| Crystal | Symmetry | Method | Formation energy [eV per atom] | expt. |
|---|---|---|---|---|
| O13 Te5 Tm2 | P1̄ | r2SCAN+rVV10 | -1.94 | - |
| Ag1 Ca1 P1 | P2₁/m | DFT-r2SCAN | -0.87 | - |
| Mn3 S2 Se2 | P1̄ | DFT-r2SCAN | -0.88 | - |
| Al1 Fe1 Pu1 | C2/m | DFT-r2SCAN | -0.24 | - |
| Al1 Ga6 Mg3 | Immm | DFT-r2SCAN | -0.03 | - |
| BaMn2FeSi2O9 | C2 | r2SCAN+U | -2.64 | - |
| As2 Pd6 Sb1 | C2/m | DFT-r2SCAN | -0.30 | - |
| Mg1 Pd2 Ta1 | P4/mmm | DFT-r2SCAN | -0.47 | - |
| H6 Ir1 Li1 Na2 | P3̄m1 | DFT-r2SCAN | -0.50 | - |
| At1 K1 O3 | R3m | DFT-r2SCAN | -0.98 | - |
| Fe1 Mo1 Ni2 | I4̄m2 | DFT-r2SCAN | 0.10 | - |
| Ag1 Pt2 | P3̄m1 | DFT-r2SCAN | -0.02 | - |
| In2 Si2 Y5 | Cmce | DFT-r2SCAN | -0.69 | - |
| Gd1 O6 Pa2 | Immm | DFT-r2SCAN | -3.94 | - |
| pyrite-type PtSb₂ | - | DFT-r2SCAN | -0.53 | formation enthalpy = -159.6 kJ/mol (powder, high-temperature direct synthesis calorimetry) |
| C6 Cs2 Fe1 Mn1 N6 | Fm3̄m | DFT-r2SCAN | -0.28 | - |
| Cr1 Cs2 Cu1 S4 | C2/c | r2SCAN+rVV10 | -1.02 | - |
| Ag1 Ga2 Sr2 | Amm2 | DFT-r2SCAN | -0.35 | - |
| Gd1 Ni1 O3 Rb1 | Cmcm | r2SCAN+U | -2.22 | - |
| Al1 Fe1 Rh2 | P4/mmm | DFT-r2SCAN | -0.70 | - |
| C₈H₆F₃N₅O₂ | P1̄ | r2SCAN+rVV10 | -0.43 | - |
| NiAs-type FeN | P63/mmc | DFT-r2SCAN | 0.02 | - |
| Rb1 Sb1 Zn1 | P6̄m2 | r2SCAN+rVV10 | -0.49 | - |
| Mg3MnO4 | Pm-3m | r2SCAN+U | -2.75 | - |
| ordered AgI₀.₂₅Cl₀.₇₅ | I4̄2m | r2SCAN+rVV10 | -0.50 | - |
| Cr5 Ra1 Se8 | C2/m | DFT-r2SCAN | -1.03 | - |
| VRh2Pt6 | C2/m | DFT-r2SCAN | -0.26 | - |
| Ca3BiP | P2/m | r2SCAN+rVV10 | -1.16 | - |
| CaYBiSe4 | P2/m | r2SCAN+rVV10 | -1.58 | - |
| Fe2 H9 Rb3 | P6₃/mmc | DFT-r2SCAN | -0.13 | - |
| Ga1 Hf1 Ti2 | Cmcm | DFT-r2SCAN | -0.33 | - |
| CrO2Cl2 | P21 | r2SCAN+rVV10 | -1.34 | - |